First-principles data

| Formula | Symmetry | Case | Theory | Remark | Result | observed |
|---|---|---|---|---|---|---|
| Ta$_2$Mo$_2$CN$_3$ | C2/m, monoclinic | - | MACE-MPA-0 (machine-learned potential) | doubtful: it relaxed to a cell whose proportions differ from the given one's by over 8% | lowest optical-branch frequency at the BZ center (negative for an imaginary mode) 103.9 cm-1 | - |
| β-Ga$_2$O$_3$ | C2/m, monoclinic | +4.5% biaxial strain in the (001) plane, other dimensions held | GLLB-SC | - | computed minimum direct energy gap 3.529 eV | unstrained Ga2O3 (β, C2/m): smallest direct gap = 4.9 eV (ARPES) |
| AlGa$_3$O$_6$ | R3, rhombohedral | - | GGA-PBE | - | computed band gap 3.00 eV | Al0.5Ga1.5O3 (alloy, monoclinic beta, C2/m): band gap = 5.15 eV (film, XPS energy loss onset) |
| Mn3IrN | Pm-3m | +0.5% biaxial strain in the (001) plane | GGA-PBEsol | doubtful | calculated density 11.96 g cm⁻³; mean nearest-neighbour distance 2.012 Å; minimum distance from Mn to its nearest neighbors 1.851 Å; first-shell Mn bond distance (max.) 1.866 Å; out-of-plane strain ε$_⊥$ for the (001) orientation -0.291 % | - |